Calculated properties

PBEsol predicts that Ti2C [Fd-3m] has a V/N of 13.0 Å^3/atom.

rev-vdW-DF2 gives Ga substituting for Sn in SnSiGe2 [R3m] (1 in 7) an energy of substitution of -0.26 eV.

LDA gives the (110) facet of B2 ruthenium monosilicide (12.3 Å thin film) a surface formation energy of 1.97 J/m2.

PBE predicts that Pt [Fm-3m] has a longitudinal sound speed in the polycrystalline material of 3.940 km/s, an aggregate shear-wave velocity VS of 1.617 km/s and a Debye temperature from elastic constants of 218.0 K. In the lab, it shows a longitudinal speed of sound of 4.08 km/s (ultrasonic), a transverse speed of sound of 1681 m/s (polycrystal, 293 K) and a Debye temperature of 226 K (from elastic constants, derived from measured sound speeds).

revTPSS gives the (11-20) facet of trigonal Cd2PI [P3m1, trigonal] (4.3 Å thin film) a calculated energy gap of 2.47 eV.

MACE-MPA-0+D3(BJ) (machine-learned potential) gives monoclinic ordered Ta0.5Nb0.5VSe5 [Cm, monoclinic] a highest zone-center phonon frequency of the computed cell of 338.5 cm⁻¹.

PBEsol gives the (001) facet of orthorhombic FeB (iron monoboride) [Pnma, orthorhombic] (5.9 Å thin film) a net magnetic moment μ of 0.86 μ_B/atom.

LAK predicts that the (110) surface of YPtSb [F-43m] (13.8 Å film) (remark: doubtful: it includes the strain energy of another functional's geometry) has a surface formation energy of 1.07 J/m2.

LDA gives an atomically thin sheet of beta-zirconium chloronitride (2L) an EA of 5.05 eV.

r²SCAN gives orthorhombic W2MoSi6 [C222, orthorhombic] a calculated energy gap of 0.00 eV.

PBEsol predicts that a thin (11-20)-oriented layer of CaSi2 (calcium disilicide) (roughly 12 Å in thickness, outermost Ca sites occupied by Ba) has an E_vac − EF of 3.04 eV.

PBE+D3 predicts that the point defect Al_Ge (site 2 of 5) in monoclinic ordered Ge2.5Si0.5N4 [Pm, monoclinic] (substitution level 1/10) (remark: doubtful) has a total spin moment per cell of 0.000 μ_B and a maximum local spin moment of 0.000 μ_B.

SCAN predicts that monoclinic ZrSn3Si4S2O14 [Pm, monoclinic] (remark: doubtful: it includes the strain energy of another functional's geometry) has an enthalpy of formation of -2.28 eV/atom.

PBE predicts that monoclinic Sc4AlInN6 [Cm, monoclinic] has a calculated energy gap of 0.70 eV.

PBEsol predicts that the (110) surface of fluorite-type CoSi2 [Fm-3m] (7.5 Å film) has a surface formation energy of 1.99 J/m2.

PBEsol predicts that the point defect N_O (site 3 of 4) in monoclinic LuScSi2O7 [C2, monoclinic] (substitution level 1/21) has an energy of substitution of 5.17 eV.

PBE gives the point defect Sn_N in β-gallium mononitride (substitution level 1/27) a lattice parameter along the a axis of 4.617 Å, an average distance from the dopant site to its 4 nearest neighbors of 2.374 Å and a relative change in mean atomic volume of 4.511 %.

PBEsol predicts that tetragonal ordered Mg0.5Cd0.25Zn0.25O [P4mm, tetragonal] has a lattice parameter along the a axis of 3.105 Å, a length of lattice vector c of 8.791 Å, a theoretical density of 5.689 g/cm³, an average nearest-neighbor distance ⟨dNN⟩ of 2.096 Å and a shortest interatomic distance of 2.033 Å.

PBE+D3(BJ) gives an atomically thin sheet of trigonal ordered InSe0.5S0.5 [P3m1, trigonal] (3L) (remark: doubtful) an E_vac − E_VBM of 5.77 eV.

PBEsol predicts that the (110) facet of hieratite (KSF) (11.4 Å thin film) has a calculated energy gap of 6.97 eV. In experiments on bulk K2SiF6 (Fm-3m), the optical gap is 9.6 eV (powder, 7.3 K, exciton peak in synchrotron VUV luminescence excitation spectrum).

PBE+D3(BJ) gives LiTi3S6 [P-3m1] (remark: doubtful) a D(E) averaged from about 0.4 eV below to about 0.4 eV above EF of 0.350 states/eV per atom.

SevenNet-l3i5 (machine-learned potential) predicts that the point defect Hg_i (q = 0) in trigonal HgTe (mercury(II) telluride) [P3221, trigonal] (+2.25% biaxial (0001) strain, 24-atom supercell, Te-rich conditions) has a formation enthalpy of 0.98 eV.

PBEsol gives hexagonal Sb2InP3 [P-6m2, hexagonal] (remark: doubtful) a D(E) averaged from about 0.2 eV below to about 0.2 eV above EF of 0.348 states/eV per atom.

LAK predicts that the point defect v_N (q = 0) (next to 3 Nb and 3 Ta) in trigonal TaNbVN3 [P3m1, trigonal] (cell size N_atoms = 24) has a D(E) averaged from about 0.4 eV below to about 0.4 eV above EF of 0.208 states/eV per atom.

LDA predicts that trigonal ordered SnSSe0.5Te0.5 [P3m1, trigonal] (at a (0001) biaxial strain of -0.75%, indices referred to the ordered structure's axes) has a D(E) averaged from about 0.4 eV below to about 0.4 eV above EF of 0.290 states/eV per atom.

PBE+D4 predicts that an atomically thin sheet of rhombohedral ordered InTe0.5Se0.5 [R3m, rhombohedral] (2L) has a cleavage energy of 0.32 J/m2.

PET-MAD-S 1.6 (machine-learned potential) gives orthorhombic PdAg2 [Immm, orthorhombic] an enthalpy of formation of -0.05 eV/atom.

r²SCAN gives a neutral W vacancy (6-fold site) in HfNbW2C3 [R3m] (28-atom cell) a D(E) averaged from about 0.4 eV below to about 0.4 eV above EF of 0.383 states/eV per atom.

PBE gives tetragonal IrPt3 [P4/mmm, tetragonal] a lattice parameter along the a axis of 2.792 Å, a length of lattice vector c of 7.869 Å, a theoretical density of 21.05 g/cm³, an average nearest-neighbor distance ⟨dNN⟩ of 2.754 Å and a shortest interatomic distance of 2.741 Å.

PET-MAD-S 1.6 (machine-learned potential) predicts that rhombohedral InGaNAs [R3m, rhombohedral] (remark: without LO-TO splitting) has a highest phonon wavenumber at q = 0 (without LO–TO splitting) of 509 cm⁻¹.

PBEsol predicts that the point defect V_Ge (q = 0) in monoclinic ordered Ge0.25Si0.75O2 [P2/m, monoclinic] (cell size N_atoms = 48) (remark: doubtful: the moment doesn't fit the electron count, so bands are partly filled on this k-mesh) has a total spin moment per cell of 2.973 μ_B and a maximum local spin moment of 0.299 μ_B.

LDA predicts that the point defect Ag_Al (q = 0) in trigonal AgCuAl [P3m1, trigonal] (27-atom supercell, elemental reference states) (remark: doubtful: it includes the strain energy of another functional's geometry) has a formation enthalpy of 0.32 eV.